Within SevenNet-0 (machine-learned potential), Pr₂CN₂O₂ (space group P-3m1, #164) (+1.5% [11-20] uniaxial strain) is found to have a volume of 16 Å³ per atom.

Within GFN1-xTB (tight binding), AlGa₅As₆ (space group P3m1, #156) is found to have a volume of 24 Å³ per atom.

Within r²SCAN, ordered PtRuGe₀.₅Si₁.₅ (space group Pm, #6) (biaxially strained by +3% in the (001) plane) is found to have a volume of 15 Å³ per atom.

Within GGA-PBEsol, Li₃SeS₂ (space group P4/mmm, #123) is found to have a volume of 16 Å³ per atom.

When unstrained NiAs2 (Pnnm) is measured, the volume is 16.29 Å³/atom (diffraction). Within GGA-PBE, NiAs2 (space group Fm-3m) (+1% uniaxial strain along [110]) is found to have a volume of 17 Å³ per atom.

TaNb6C7 (space group R-3m) was studied in PET-MAD-S 1.6 (machine-learned potential), where its volume equals 11 Å³ per atom.

L12 YAl3 (space group Pm-3m) was studied in GGA-PBEsol, where its volume equals 19 Å³ per atom.

In the lab, Al (Fm-3m) shows a volume of 16.41 Å³/atom (diffraction). Within GGA-PBE, dhcp Al (initialized in the P63/mmc phase) is found to have a volume of 16 Å³ per atom.

Within GGA-PBE, Ni₁₂Y₂As₇ (space group P-6, #174) (biaxially strained by -1% in the (0001) plane) is found to have a volume of 14 Å³ per atom.

Within GGA-PBE, Sn₃Ni₃Sb (space group Cm, #8) (biaxially strained by +1.5% in the (100) plane) is found to have a volume of 19 Å³ per atom.

SnMgN₂ (space group R3m, #160) (at a pressure of 10 GPa) was studied in GGA-PBE, where its volume equals 13 Å³ per atom.

Experimentally, unstrained VOCl (Pmmn) has a volume of 16.44 Å³/atom (diffraction). Within r2SCAN+rVV10, VOCl (space group Pmmn, #59) (biaxially strained by +2.25% in the (001) plane) is found to have a volume of 17 Å³ per atom.